Crystal	Symmetry	Case	Functional	Remark	Result	experiment
Al₂BiLaO₆	P4/nbm	-	PBE	doubtful: it includes the strain energy of another functional's geometry	formation energy from the elements -2.68 eV atom⁻¹	-
AuAg	R-3m	-	LDA	-	transverse acoustic velocity vT in polycrystalline form 1.459 km/s; Debye temperature from elastic constants 193.8 K	-
AuPdSn₈	C222	+2% biaxial strain in the (001) plane	MACE-MPA-0 (machine-learned potential)	-	E(ε) − E(0) 4.701 meV per atom; average in-plane stress (tensile positive) 1.437 GPa	-
L10 FePt	P4/mmm	-	PBEsol	-	average volume per atom 13.4 Å³/atom	volume 13.80 Å³/atom (diffraction)
AsClCuGa	I2₁2₁2₁	at 8 GPa	PBE	-	average electron effective mass 0.14 m_e	-
2H-CSi	-	+0.75% biaxial strain in the (0001) plane	PBEsol	-	average volume per atom 10.5 Å³/atom	unstrained CSi (P63mc): volume 10.34 Å³/atom (diffraction)
VSSe	-	sheet	MS2	-	ionization potential (IP) 6.04 eV	-
GePd₄Si₃	R3	-	PBE	-	average volume per atom 15.0 Å³/atom	-